| Crystal | Space group | Case | Theory | Remark | Result | lab value |
|---|---|---|---|---|---|---|
| monoclinic MgCu2GeS2Se2 | No. 5 | - | HSE06 | - | ⟨d⟩ from the Mg site to its 4 NNs 2.528 Å | - |
| orthorhombic Hf4TiMo intermetallic | No. 38 | pressure: 8 GPa | r2SCAN | - | a-axis lattice constant 3.274 Å; unit-cell edge length b 4.754 Å; cell parameter along the c axis 14.74 Å; density 12.41 g cm⁻³; nearest-neighbor distance averaged over all atoms 2.804 Å; minimum first-shell coordination distance d_min of Mo 2.684 Å | - |
| trigonal Al4Ti8CN3 | No. 164 | under uniaxial strain of -3% in the [1-100] direction | r2SCAN | - | cell volume per atom 13.0 Å^3/atom | - |
| rhombohedral KHI2 | No. 166 | - | AM05 | without LO-TO splitting | maximum zone-center phonon frequency (no LO-TO splitting) 868 cm-1 | - |
| InAlS3 | P63/mmc | - | LDA | - | hole effective mass (harmonic mean over directions) 0.764 mₑ | - |
| cubic lead titanium sulfide (PbTiS3) | No. 221 | - | TPSS | - | calculated band gap 0.00 eV | - |
| Gd2CN2O2 | P-3m1 | -1.6% biaxial strain in the (0001) plane | PBEsol | - | calculated band gap 2.86 eV | - |
| rhombohedral Nb2Ru3Sn2 intermetallic | No. 160 | - | r2SCAN | doubtful: the gap is so narrow that the bands may be inverted | electron band mass 0.27 mₑ | - |
| orthorhombic Sr3SiO | No. 74 | (100)-plane biaxial strain: +1%, cell clamped out of plane | GLLB-SC | - | calculated minimum direct band gap 1.046 eV | Sr3SiO (Pnma): optical gap 0.84 eV (from a Tauc plot for a direct gap, at room temperature, by diffuse reflectance, on a pressed powder) |
| Ti5Pd2NiSi8 | Pm | +2% biaxial strain in the (001) plane, other dimensions held | r2SCAN | - | density of states within about 0.4 eV of the Fermi energy 0.443 states/eV per atom; total energy per atom referenced to zero strain 10.88 meV atom⁻¹; mean biaxial stress (tension positive) 6.067 GPa | - |
| hexagonal LaFBr2 | No. 194 | - | r²SCAN+D3(BJ) | - | heat of formation -3.22 eV/atom | - |
| rhombohedral Sc2AsTe | No. 166 | under uniaxial strain of +3% in the [11-20] direction | HSE06 | - | cell volume per atom 23.0 Å^3/atom | - |